Calculated properties

At the GFN1-xTB (tight binding) level, SnSi₅Ge₆ (space group Pm, no. 6) (+0.8% [100] uniaxial strain) (remark: doubtful: the gap is so narrow that the bands may be inverted) shows an electron effective mass of 0.33 electron masses.
According to PBE+D3(BJ), TiS2 (space group P-3m1) (+2.4% uniaxial strain along [1-100]) (remark: without LO-TO splitting) has a highest zone-center phonon of 372 cm⁻¹.
According to GGA-PBEsol, fluorite-type cobalt disilicide (space group Fm3̄m, no. 225) (remark: without LO-TO splitting) has a highest zone-center phonon of 345 cm⁻¹.
According to B3PW91, zinc-blende GaP (space group F-43m) has a calculated smallest direct gap of 2.733 eV. As measured, it has a smallest direct gap of 2.88 eV (0 K, optical absorption).
According to GW (G0W0@PBE), BaTiO₃ (barium titanium oxide) (space group Pm3̄m, no. 221) (fixed SrTiO₃ cell) has a calculated band gap of 3.15 eV. Experimentally, unstrained BaTiO3 (Pm-3m) has a band gap of 3.41 eV (thermal gap from high-temperature equilibrium conductivity (above 600 C), conductivity minimum vs PO2).
According to GGA-PBEsol, MoWAl (space group I4mm, no. 107) (fixed MoCrAl cell) has a density of states within about 0.2 eV of the Fermi level of 0.859 states/eV per atom and a mean Fermi velocity of 3.178 10⁵ m/s.
According to SCAN, In₂B₃N₅ (space group Fmm2, no. 42) (at 0.5 GPa) (remark: doubtful) has an electron effective mass of 0.50 electron masses.
According to PBEsol+D3(BJ), Hg4Se3Te (space group P3m1) has a volume of 29.4 Å³ per atom.
At the PET-OMat-S (machine-learned potential) level, Si₂CGe (space group R3m, no. 160) (biaxially strained by +3% in the (0001) plane) shows a volume of 16.8 Å³ per atom.
According to GGA-PBEsol, cubic potassium hexachlorostannate(IV) (space group Fm3̄m, no. 225) has a volume of 27.3 Å³ per atom. In experiments on it, the volume is 27.64 Å³/atom (diffraction).
At the MACE-MPA-0 (machine-learned potential) level, Ni (space group Fm-3m) (-0.8% uniaxial strain along [001]) shows an energy relative to the unstrained cell of 0.337 meV/atom and a uniaxial stress, positive in tension of -1.213 GPa.
At the GGA-PBEsol level, zinc-blende indium(III) antimonide (space group F4̄3m, no. 216) (+1.6% [111] uniaxial strain, lateral dimensions fixed) shows a mean distance to the nearest neighbour of 2.836 Å, a shortest distance from In to its first shell of neighbours of 2.836 Å and a longest distance from In to its first shell of neighbours of 2.850 Å.
At the GGA-PBE level, HoFe6Al6 (space group Immm) shows a formation energy of -0.39 eV per atom.
According to GGA-PBEsol, cubic perovskite potassium magnesium trifluoride has a bulk modulus of 71 GPa. When it is measured, the bulk modulus is 71.2 GPa (cubic perovskite, high-pressure synchrotron powder x-ray diffraction).
According to B3LYP, Si₃N₄ (silicon nitride) (space group Fd3̄m, no. 227) (fixed Ge₃N₄ cell) has a calculated smallest direct gap of 4.536 eV. As measured, unstrained Si3N4 (c (cubic), Fd-3m) has a band gap of 4.8 eV.
At the PW91 level, CdNiS₂ (space group R3m, no. 160) (remark: doubtful: it includes the strain energy of another functional's geometry) shows a formation energy of -0.35 eV per atom.